Q: What does HSE06@PBE give for the (110) fluorite-type SrCl2 surface (space group Fm-3m) (17.1 Å thick film)?
A: The calculated minimum direct band gap is 5.854 eV.
Experiment gives bulk SrCl2 (Fm-3m) a band gap of 7.5 eV (Cl K and L2).

Task: estimate the PBE0@PBE result for the (11-20) surface of alpha-LiAlO2 (space group R-3m) (4.2 Å film).
Answer: calculated minimum direct band gap 4.900 eV

Task: estimate the HSE06@PBE result for a sheet of Ge2PBr (space group Pmn21) (1 layer).
Answer: calculated minimum direct band gap 1.751 eV

Task: estimate the vdW-DF result for the (11-20) InGaZnO4 surface (space group R3m) (5.0 Å thick film) (remark: doubtful: the cells may differ in a second way, such as a distortion that only some of them made, so their differences needn't come from the stated change).
Answer: calculated minimum direct band gap 1.273 eV
Experimentally, bulk InGaZnO4 (R-3m) has a band gap of 3.27 eV (powder, optical gap).

Q: What does HSE06 give for an isolated sheet of ordered Hf0.5Ti0.5GeTe4 (space group Cm) (2 monolayers)?
A: The calculated minimum direct band gap is 1.009 eV.

Q: What does PBE give for the (11-20) ordered Ga0.5Al0.5Sb surface (space group P3m1) (4.4 Å thick film)?
A: The calculated minimum direct band gap is 1.433 eV.

Task: estimate the SCAN result for the (010) MgGeAs2 surface (space group Pna21) (12.6 Å thick film).
Answer: calculated minimum direct band gap 1.546 eV

Task: estimate the HSE06 result for a sheet of MoSSe (space group P-3m1) (2 layers).
Answer: calculated minimum direct band gap 2.206 eV

Task: estimate the HSE06@PBE result for the (11-20) surface of alpha-GeTe (space group R3m) (12.5 Å film).
Answer: calculated minimum direct band gap 1.036 eV

Q: What does PBE give for the (11-20) surface of Al2PAs (space group R3m) (7.9 Å film)?
A: The calculated minimum direct band gap is 1.607 eV.

Task: estimate the PBEsol result for the (001) surface of θ-Al2O3 (space group C2/m) (10.9 Å film).
Answer: calculated minimum direct band gap 2.781 eV
As measured, bulk Al2O3 (α, R-3c) has a band gap of 8.8 eV (300 K).

Task: estimate the HSE06 result for the (100) surface of B2Te5 (space group I4/m) (16.0 Å film).
Answer: calculated minimum direct band gap 1.301 eV

Task: estimate the PBE result for the (100) surface of Ga2AlP2Sb (space group I-4m2) (4.1 Å film).
Answer: calculated minimum direct band gap 0.936 eV

Task: estimate the PBE0@PBE result for the (11-20) ordered ZnS0.5Se0.5 surface (space group R3m) (7.8 Å thick film).
Answer: calculated minimum direct band gap 3.978 eV

Q: What does HSE06@PBE give for the (010) Ga2AlPAs2 surface (space group Imm2) (6.0 Å thick film)?
A: The calculated minimum direct band gap is 1.436 eV.

Task: estimate the HSE06 result for the (010) Zn2NCl surface (space group Pna21) (10.9 Å thick film).
Answer: calculated minimum direct band gap 3.575 eV
When bulk Zn2NCl (Pna21) is measured, the band gap is 3.21 eV.